Q: What does HSE06+D3 give for Ga2Te5 (digallium pentatelluride) [#12]?
A: The theoretical smallest direct gap is 1.358 eV.
Experiment gives Ga2Te5 (I4/m) a smallest direct gap of 1.36 eV (film, optical absorption corrected for scattering).

Task: estimate the HSE06 result for neutral interstitial N (N_i) in Sc2MnPt9 [#123] (24-atom simulation cell).
Answer: net spin moment of the cell 11.9 μB and largest spin moment on one atom 4.340 μB